Calculated properties

PBEsol+DMFT predicts that V2CoNi2Si4 (P3m1) has a largest lasting moment of a d shell in the paramagnet of 0.942 μB, a largest instantaneous moment of a d shell of 2.140 μB and a mass enhancement of the quasiparticles of 1.683.
PBEsol gives a (10-10) film of SrPtZn (about 12 Å thick (on the ordered crystal's own axes), with Ba for the outermost Sr) a density of states within about 0.2 eV of the Fermi level of 0.263 states/eV per atom.
LDA gives Mo3TiS7Se (No. 6) a density of states within about 0.4 eV of the Fermi level of 0.336 states/eV per atom.
PBEsol gives a neutral aluminum-on-nickel antisite (site 3 of 5) in AlGaNi14 (No. 123) (calculated in a cell of 32 atoms) a density of states within about 0.4 eV of the Fermi level of 1.338 states/eV per atom, a spin polarisation near the Fermi level of -30.43 %, a net spin moment of the cell of 8.07 μB and a largest spin moment on one atom of 0.446 μB.
rVV10 gives a freestanding sheet of Nb3Se2 (No. 139) (N = 2 layers) a cleavage energy of 0.50 J/m2.
r²SCAN gives a Ga2Co2Ge(10-10) slab (No. 164) (d_slab = 3.4 Å) a work function of 4.53 eV.
r²SCAN predicts that Ge (germanium) (No. 96) has a volume of 20.9 Å³/atom. In the lab, it shows a volume of 20.45 Å³/atom (diffraction).
PET-OMat-S (machine-learned potential) gives a tin substitutional on silicon in PtHfSi (No. 62) (1 in every 8 substituted) a substitution energy of 1.80 eV.
PBEsol predicts that a Ni3Sb(100) slab (No. 139) (d_slab = 5.5 Å) has a surface energy of 1.93 J/m2.
HSE06+D3(BJ) predicts that a freestanding sheet of MoTaS3Se (No. 8) (N = 3 layers) (remark: doubtful) has a work function of 6.02 eV.
HSE06 predicts that an In2SbTe(110) slab (No. 123) (d_slab = 12.2 Å) (remark: doubtful: it includes the strain energy of another functional's geometry) has a surface energy of 0.24 J/m2.
r²SCAN predicts that a SnPdS(010) slab (No. 29) (d_slab = 12.2 Å) (remark: doubtful: this method may have relaxed the cell to another structure than the given one) has a theoretical band gap of 0.42 eV.